{"compound": "InGa5AlSb7", "space_group": "R3m", "method": "PET-OMat-S (machine-learned potential)", "remark": "without LO-TO splitting", "top zone-centre optical mode [cm-1]": 307}
{"compound": "Mg2ScTaO6", "space_group": "R3", "system": "+1.5% biaxial strain in the (0001) plane, other dimensions held", "method": "DFT (r2SCAN)", "strain-induced change in total energy [meV/atom]": 6.557, "direction-averaged in-plane stress σip (positive for tension) [GPa]": 6.182}
{"compound": "Cu2ZnSnS2TeSe", "space_group": "Cm", "method": "MACE-MPA-0 (machine-learned potential)", "shear sound speed (polycrystalline) [km/s]": 1.939, "ΘD (elastic) [K]": 226.7}
{"compound": "KGaH4 (potassium tetrahydrogallate)", "space_group": "F-43m", "method": "DFT (PBEsol)", "atomic volume [Å3/atom]": 15.3, "lab value": "KGaH4 (Pnma): volume = 15.26 Å³/atom (diffraction)"}
{"compound": "Al4SnSb2Te", "space_group": "I-42m", "method": "DFT (PBEsol)", "directional harmonic mean hole mass ⟨1/mh*⟩⁻¹ [m0]": 0.178, "highest Γ-point phonon frequency of the simulation cell [cm-1]": 332.4}
{"compound": "Ag2GaBSe4", "space_group": "I-4", "method": "PBEsol+D3", "remark": "doubtful", "directional harmonic mean hole mass ⟨1/mh*⟩⁻¹ [m0]": 0.644}
{"compound": "Ti2PbO2", "space_group": "I4/mmm", "method": "r2SCAN+rVV10", "atomic volume [Å3/atom]": 14.6}
{"compound": "GdSbO4", "space_group": "P2/c", "method": "DFT (PBEsol)", "remark": "without LO-TO splitting", "top zone-centre optical mode [cm-1]": 706}